DFT results

When KSnP [P63mc, no. 186] (with the lattice vectors of KSnAs) is calculated with PET-OMAD-S+D3(BJ) (machine-learned potential), the elastic constant C44 is 18.46 GPa, the Poisson's ratio (Hill average) is 0.222, the longitudinal speed of sound in a polycrystal is 3.623 km/s, the transverse speed of sound in a polycrystal is 2.166 km/s and the elastic Debye temperature is 232.3 K. We ran r2SCAN+D3(BJ) on NbWO4 [P-6m2] and found that its computed band gap is 0.00 eV. When wurtzite InSb (uniaxial strain ∥ [1-100]: +2.4%) is calculated with GGA-PBE, the lattice constant a is 4.755 Å, the lattice constant c is 7.671 Å, the density is 5.317 g/cm³, the mean distance to the nearest neighbour is 2.879 Å, the shortest distance from Sb to its first shell of neighbours is 2.879 Å and the longest distance from Sb to its first shell of neighbours is 2.899 Å. When InSb (P63mc) is measured, a = 4.571, c = 7.522 Å (nanostructure, X-ray diffraction). When unstrained InSb (F-43m) is measured, the density is 5.775 g/cm³ (298 K). We ran r2SCAN+rVV10 on RuCu2Co2 [I4/mmm, no. 139] (with the lattice vectors of RuRh2Co2) and found that its density of states within about 0.2 eV of the Fermi level is 1.007 states/eV per atom, its spin polarisation near the Fermi level is -31.83 % and its largest spin moment on one atom is 1.870 μB.